Computed values

[GGA-PBEsol] InSb in Immm, #71: volume = 26.6 Å³ per atom [measured: InSb (F-43m): volume 34.12 Å³/atom (diffraction)]
[DFT-LDA] Cd4Se3Te in P3m1, #156: lowest Γ-point phonon frequency excluding acoustic modes (imaginary reported as negative) = 24.43 cm-1